crystal & symmetry & theory & remark & result & experimental value \\
\hline
orthorhombic Ba2 F7 Sc1 & No. 71 & HSE06 hybrid DFT & - & calculated least direct gap 7.53 eV & - \\
rhombohedral Li1 Se2 Y1 & No. 166 & HSE06 hybrid DFT & - & calculated least direct gap 3.62 eV & - \\
α-MnS & Fm-3m & HSE06+D3 & - & calculated least direct gap 3.36 eV; density 4.32 g/cm³ & density 4 g/cm³ (α, cubic, 298 K) \\
rhombohedral Al2 C1 N1 O1 Sc1 & No. 166 & r2SCAN meta-GGA & - & calculated least direct gap 0.92 eV & - \\
Tl2IBr & Fm-3m & HSE06+D3 & - & calculated least direct gap 2.28 eV; density 7.73 g/cm³; energy above competing phases 16 meV/atom & - \\
monoclinic F4 H1 N1 O1 & No. 4 & HSE06 hybrid DFT & - & calculated least direct gap 8.01 eV & - \\
cuprite (cuprous oxide) & - & HSE06 hybrid DFT & - & calculated least direct gap 1.96 eV; density 6.06 g/cm³; energy above competing phases -14 meV/atom & band gap 2.17 eV (cubic, 298 K), density 6 g/cm³ (293 to 298 K) \\
monoclinic Cs$_2$TeO$_4$ (cesium tellurate) & No. 12 & HSE06 hybrid DFT & - & calculated least direct gap 4.90 eV & - \\
trigonal Cs$_2$HfCl$_6$ (cesium hafnium chloride) & No. 164 & HSE06 hybrid DFT & - & calculated least direct gap 5.64 eV; density 3.68 g/cm³ & Cs2HfCl6 (Fm-3m): optical gap 5.6 eV (powder, photoluminescence excitation maximum of the intrinsic 375 nm emission), density 3.9 g/cm³ (single crystal) \\
orthorhombic H5 Lu1 Ru1 Sr1 & No. 44 & HSE06 hybrid DFT & - & calculated least direct gap 1.10 eV & - \\
rhombohedral ordered Ba$_{0.5}$Ca$_{0.5}$O & No. 166 & HSE06 hybrid DFT & - & calculated least direct gap 3.96 eV & - \\
trigonal Be2 Mg1 N2 & No. 164 & HSE06 hybrid DFT & - & calculated least direct gap 6.55 eV & - \\
orthorhombic Cu1 Na1 S3 Zr1 & No. 63 & HSE06 hybrid DFT & - & calculated least direct gap 1.42 eV & band gap 1.4 eV (powder, diffuse reflectance) \\
tetragonal N2 Sr1 Ti1 & No. 129 & HSE06 hybrid DFT & - & calculated least direct gap 1.99 eV; density 4.72 g/cm³; energy above competing phases -147 meV/atom & band gap 1.63 eV (polycrystal, optical absorption edge) \\
orthorhombic Fe1 Se2 Sn1 & No. 59 & HSE06 hybrid DFT & - & calculated least direct gap 0.63 eV & - \\
KSbBr2Cl2 & P2/c & HSE06 hybrid DFT & - & calculated least direct gap 3.77 eV & - \\
tetragonal As1 I1 La4 O4 & No. 123 & HSE06 hybrid DFT & - & calculated least direct gap 0.70 eV & - \\
cubic H6 K2 Sn1 & No. 225 & r2SCAN+rVV10 & - & calculated least direct gap 2.03 eV & - \\
NaAlTe2 & I4/mcm & r2SCANh & - & calculated least direct gap 2.29 eV; density 4.32 g/cm³ & - \\
2H-LiTaSe2 & P63/mmc & HSE06 hybrid DFT & - & calculated least direct gap 1.80 eV & - \\
monoclinic C1 Cl2 N2 Sr2 & No. 12 & HSE06 hybrid DFT & - & calculated least direct gap 5.91 eV & - \\
TbAgS2 & P-421m & HSE06 hybrid DFT & 4f levels left out & calculated least direct gap 2.19 eV & - \\
monoclinic Bi3 La1 S6 & No. 11 & HSE06 hybrid DFT & - & calculated least direct gap 1.91 eV; calculated band gap with spin-orbit coupling 1.44 eV & - \\
PtGeS & Pca21 & HSE06 hybrid DFT & - & calculated least direct gap 2.01 eV; density 9.83 g/cm³; energy above competing phases -173 meV/atom & - \\
tetragonal Ag1 As2 In3 Se2 & No. 115 & HSE06 hybrid DFT & - & calculated least direct gap 0.49 eV & - \\
rhombohedral C1 O2 Ti2 & No. 166 & vdW-DF3-opt2 & - & calculated least direct gap 0.62 eV & - \\
tetragonal RbNbO$_3$ (rubidium niobate) & No. 99 & HSE06 hybrid DFT & - & calculated least direct gap 3.74 eV & - \\
orthorhombic O3 Rb1 Ti1 Tl1 & No. 63 & HSE06 hybrid DFT & - & calculated least direct gap 4.28 eV & - \\
monoclinic Ca2 Cl6 In1 Rb1 & No. 11 & HSE06+D3 & - & calculated least direct gap 4.92 eV; density 2.95 g/cm³; energy above competing phases 9 meV/atom & - \\
monoclinic Rb2 Se5 & No. 12 & HSE06 hybrid DFT & - & calculated least direct gap 1.80 eV & - \\
monoclinic Na$_3$AlF$_6$ (sodium hexafluoroaluminate) & No. 12 & r2SCAN+rVV10 & - & calculated least direct gap 7.28 eV & - \\
monoclinic Ag1 Bi1 Br6 Li2 & No. 5 & HSE06 hybrid DFT & - & calculated least direct gap 3.63 eV & - \\